| Formula | Space group | Case | Theory | Remark | Result | lab value |
|---|---|---|---|---|---|---|
| rock-salt ScP | Fm-3m | - | r2SCAN | - | mass density 3.35 g/cm3; E_coh 5.40 eV/atom; DOS at the Fermi level 0.10 per eV per atom | density 3.364 g/cm³ (X-ray), cohesive energy 1062 kJ/mol (heats of formation) |
| 2H-BaCoO3 | P63/mmc | - | a test of r2SCAN's magnetic order (no splitting calculated) | - | HSE06 mean altermagnetic band splitting 0.000 eV | - |
| Li3Co2(PO4)(P2O7) | #5 | element: Li | r2SCAN+U | - | binding energy averaged over all Li atoms in the crystal 4.44 eV/atom; average voltage for complete lithium deintercalation 4.44 V; volume change upon lithium uptake relative to the lithium-free structure 4.1 %; energy above competing phases after complete Li removal 89 meV atom⁻¹; gravimetric energy density as a cathode for Li-ion batteries 876 Wh/kg | - |
| HgCr2O4 | Fd-3m | double counting: following, kelvin: 600 | PBEsol+DMFT at 600 K, paramagnetic | - | DMFT band gap in the paramagnetic phase 1.8 eV; DMFT long-time local moment along one axis in the paramagnetic state, maximum over sites 2.9 μ_B; largest equal-time local moment along one axis in DMFT 3.07 μ_B | - |
| HfNiGa | #189 | - | PBE | - | bulk modulus B 149 GPa | - |
| LuMgRuBi | F-43m | - | r2SCAN | - | magnetization M 0.00 μB per atom | - |
| Ba2Cd3Al | R-3m | - | r2SCAN+rVV10 | - | calculated band-gap energy 0.00 eV | - |
| TlPb2CmTe4 | #139 | - | r2SCAN | - | mass density 8.16 g/cm3; E_compound − E_competing phases 47 meV atom⁻¹; E_coh 3.37 eV/atom | - |
| Np2AgAu3Ge4 | #115 | - | r2SCAN | - | mass density 12.03 g/cm3; E_coh 4.14 eV/atom; DOS at the Fermi level 0.24 per eV per atom | - |
| Sr2FeInO5 | #46 | - | HSE06 | from a coarse k-mesh | HSE06 mean altermagnetic band splitting 0.023 eV | - |
| AgCrSe2 | P63mc | - | BEEF-vdW | the magnetic order is undecided | magnetization M 0.75 μB per atom | AgCrSe2 (hexagonal delafossite-type, polar R3m): saturation moment per atom 0.7 μB (single crystal, in a saturating field, pulsed-field magnetization) |
| Zr3CuH4 | P4/mmm | - | r2SCAN | - | mean atomic volume 11.2 Å³ per atom | - |